formula & space group & system & method & remark & result & measured \\
\hline
WZ InAs & - & - & PBE & without LO-TO splitting & maximum zone-center phonon frequency (no LO-TO splitting) 203 cm-1 & InAs (P63mc): highest zone-centre phonon = 217.2 cm⁻¹ (nanostructure, 78 K, Raman scattering) \\
ZnIn$_{2}$S$_{4}$ & I-4, no. 82 & - & PBEsol & - & effective mass of electrons 0.18 m0 & - \\
CaGa$_{2}$S$_{4}$ & Cccm, no. 66 & - & PBEsol & - & enthalpy of formation -1.15 eV/atom & - \\
YAgOS & I-4m2, no. 119 & - & PET-MAD-S 1.6 (machine-learned potential) & without LO-TO splitting & maximum zone-center phonon frequency (no LO-TO splitting) 399 cm-1 & - \\
CdZnSe$_{2}$ & P-4m2, no. 115 & - & PBEsol & - & enthalpy of formation -0.60 eV/atom & - \\
HfTiO$_{4}$ & Pmmm, no. 47 & uniaxial [010] strain of -1.5% & PBE & - & harmonic mean of the directional hole effective masses 2.179 m0; E$_{strain}$ 3.426 meV atom⁻¹; σ (uniaxial, tension positive) -5.980 GPa & - \\
γ-Si$_{3}$N$_{4}$ & - & (001) in-plane biaxial strain of -1.6% & GFN1-xTB (tight binding) & - & theoretical smallest direct gap 4.516 eV & unstrained Si3N4 (cubic spinel, Fd-3m): band gap = 4.8 eV (powder, soft X-ray absorption and emission spectroscopy) \\
AgInClBr & Amm2, no. 38 & uniaxial [100] strain of -1.5% & HSE06@PBE & - & theoretical smallest direct gap 2.672 eV & - \\
CdBeSeTe & P3m1, no. 156 & - & PBEsol & - & theoretical smallest direct gap 0.421 eV & - \\
B2 RhAl & Pm-3m, no. 221 & - & PBEsol & - & average volume per atom 13.1 Å^3/atom & - \\
CrFe$_{4}$B$_{2}$Si & I4/mcm, no. 140 & P = 10 GPa & PBEsol & - & density of states within about 0.4 eV of the Fermi energy 0.977 states/eV per atom; spin polarization around the Fermi energy -12.94 %; largest on-site spin moment 1.061 Bohr magnetons & - \\
PbSrTi$_{2}$O$_{6}$ & P4mm, no. 99 & - & revPBE & - & harmonic mean of the directional hole effective masses 1.523 m0 & - \\
Hg$_{4}$ZnS$_{5}$ & R3m, no. 160 & (10-10) in-plane biaxial strain of -1.6% & PBE+D3 & - & E$_{strain}$ 2.522 meV atom⁻¹; mean biaxial stress (tension positive) -1.007 GPa & - \\
ZnSnO$_{3}$ & C2/m, no. 12 & uniaxial [010] strain of +2% & PET-OMat-S (machine-learned potential) & - & average volume per atom 12.9 Å^3/atom & - \\
TiB & Pnma, no. 62 & [001], [010] shear strain component = +6.75% & PBE & - & theoretical band gap E$_{g}$ 0.00 eV & unstrained TiB (Pnma): band gap = 0 eV (a metal, no gap) \\
WSTe & Pm, no. 6 & - & GW (G0W0 from PBE) & - & theoretical smallest direct gap 1.184 eV & - \\